At the HISS+SOC level, the (100) surface of Ta4CoSi (I422) (9.2 Å film) shows a work function of 3.44 eV. At the r2SCAN+D3(BJ) level, an As-for-N substitution (As<sub>N</sub>) in rock-salt YN (Fm-3m) (1 in every 27 substituted) shows a substitution energy of 3.21 eV. At the r2SCAN level, a Ga-for-Si substitution (Ga<sub>Si</sub>) (site 2 of 4) in monoclinic Pd<sub>3</sub>NiSi<sub>4</sub> (Pm) (1 in every 16 substituted) shows a substitution energy of -0.35 eV. At the B3LYP level, a neutral O self-interstitial (O<sub>i</sub>) in tetragonal LaVO<sub>4</sub> (I4<sub>1</sub>/a) (cell size N<sub>atoms</sub> = 48) shows a calculated widest gap near the Fermi level of 4.685 eV and a calculated gap between filled and empty levels of 4.685 eV. In experiments on LaVO4 (P21/c), the optical gap is 3.4 eV (roughly, from a Tauc plot that assumes an indirect gap, at room temperature, by diffuse reflectance, on a polycrystal). According to r2SCAN+D3(BJ), a Tl-for-Sn substitution (Tl<sub>Sn</sub>) (site 1 of 2) in monoclinic CdSnO<sub>2</sub> (P2<sub>1</sub>/m) (1 in every 8 substituted) has a lattice constant a of 6.072 Å, a lattice constant b of 5.634 Å, a lattice constant c of 7.699 Å, a mean distance from the doped site to its 4 nearest neighbours of 2.556 Å and a change in volume per atom of 0.384 %. According to HSE06, orthorhombic Cd<sub>4</sub>ZnSe<sub>2</sub>Te<sub>3</sub> (Imm2) has an energy of formation of -0.66 eV/atom. According to HSE12s+SOC, monoclinic Ge<sub>2</sub>Sb<sub>4</sub>STe<sub>7</sub> (Pm) (remark: doubtful: the gap is so narrow that the bands may be crossed or inverted) has a calculated smallest direct gap of 0.114 eV. At the SOGGA level, hexagonal Nb<sub>4</sub>Co<sub>3</sub> (P6/mmm) shows a volume of 14.0 Å³/atom. According to r2SCAN+D4, a neutral Cl interstitial in LiZnCl3 (C2/m) (30-atom cell, from the pure elements) (remark: doubtful: it includes the strain energy of another functional's geometry) has a defect formation energy of 1.11 eV. At the LDA level, Te substituting for S (4-fold site) in Zr5S8 (R-3m) (1 in 32) (remark: doubtful: it includes the strain energy of another functional's geometry) shows a substitution energy of 2.20 eV. According to HSE06, monoclinic Ir<sub>2</sub>P<sub>3</sub>N (P2<sub>1</sub>) has an energy of formation of -0.44 eV/atom. According to r2SCAN, a (110)-oriented surface of cubic ZrNH (F-43m) (thickness t = 7.0 Å) has a calculated smallest direct gap of 1.979 eV. At the PBEsol level, a (0001)-oriented surface of rhombohedral ZrTi<sub>6</sub>Ge<sub>4</sub> (R-3m) (thickness t = 7.0 Å) shows a density of states within about 0.2 eV of the Fermi level of 1.329 states/eV per atom. According to RPA@r2SCAN, monoclinic Ga<sub>4</sub>B<sub>2</sub>N<sub>4</sub>AsP (Cm) has an energy of formation of -0.42 eV/atom. According to r2SCAN+SOC, F substituting for N in Nb8N (P42/mnm) (1 in 4) has a density of states within about 0.4 eV of the Fermi level of 0.831 states/eV per atom. According to mTASK, a Rh-for-Y substitution (Rh<sub>Y</sub>) in thortveitite-type Y<sub>2</sub>Si<sub>2</sub>O<sub>7</sub> (1 in every 6 substituted) has a calculated gap between filled and empty levels of 2.840 eV. At the PBEsol+DMFT level, tetragonal Sr<sub>2</sub>MnReSi<sub>2</sub> (P-4m2) shows a calculated band gap of 0.00 eV. According to MACE-MPA-0 (machine-learned potential), neutral Ti on the Ge site (Ti<sub>Ge</sub>) in orthorhombic Ti<sub>5</sub>Ge<sub>2</sub>Si (Fmmm) (pure-element reservoirs, 32-atom supercell) has a defect formation energy of 2.51 eV. According to LDA (VWN), Zr3Sn (Cmcm) has a density of states within about 0.2 eV of the Fermi level of 0.967 states/eV per atom. According to AM05, a Ni-for-Zn substitution (Ni<sub>Zn</sub>) (8-fold site) in orthorhombic Ca<sub>2</sub>Zn<sub>3</sub>Ga<sub>4</sub>Sn (C222) (1 in every 9 substituted) has a density of states within about 0.4 eV of the Fermi level of 0.286 states/eV per atom. According to LDA, tetragonal Ba<sub>3</sub>CaMg<sub>4</sub>Bi<sub>8</sub> (I4mm) (remark: doubtful: it includes the strain energy of another functional's geometry) has an energy of mixing from BaMgBi2 and CaMgBi2 in the P4/nmm structure of 9.106 meV/atom. According to optB86b-vdW, a (100)-oriented surface of tetragonal SrBe<sub>2</sub>N<sub>2</sub> (I4/mcm) (thickness t = 11.2 Å) has an ionization energy of 4.93 eV. According to LDA, a neutral Pt vacancy in Pt2NiGa (P4/mmm) (32-atom cell, from the pure elements) (remark: doubtful: it includes the strain energy of another functional's geometry) has a defect formation energy of 1.95 eV. According to rVV10, monoclinic Cu<sub>2</sub>Sb<sub>2</sub>Se<sub>5</sub> (C2/m) has a lowest optical phonon at the zone centre (negative if imaginary) of 31.36 cm⁻¹. At the r2SCAN+D3(BJ)-ATM level, a (10-10)-oriented surface of rhombohedral BaPdAg<sub>2</sub>Ga<sub>4</sub> (R-3m) (thickness t = 6.3 Å) shows a surface energy of 0.96 J/m2. At the HSE06 level, a (100)-oriented surface of tetragonal Na<sub>2</sub>TlPS<sub>4</sub> (I-42m) (thickness t = 3.5 Å) shows a surface energy of 0.28 J/m2. At the r2SCAN level, Ag2Al2SeS3 (C2) shows a calculated band gap of 2.30 eV. According to r2SCAN, a Pb-for-In substitution (Pb<sub>In</sub>) (8-fold site) in monoclinic La<sub>3</sub>Zn<sub>8</sub>In<sub>3</sub> (C2/m) (1 in every 6 substituted) has a substitution energy of 0.23 eV. At the HSE06 level, the (010) surface of NiCu5 (Amm2) (6.3 Å film) shows a density of states within about 0.2 eV of the Fermi level of 0.255 states/eV per atom. At the PBEsol level, CuAuSn (I4/mmm) shows a density of states within about 0.4 eV of the Fermi level of 0.297 states/eV per atom. At the r2SCAN level, a neutral La vacancy (7-fold site) in La3SbO7 (Cmcm) (44-atom cell, from the pure elements) shows a defect formation energy of 14.65 eV. According to PET-OMAD-S (machine-learned potential), a (110)-oriented surface of tetragonal Y<sub>2</sub>PtAg (P4/mmm) (thickness t = 7.4 Å) has a surface energy of 0.99 J/m2.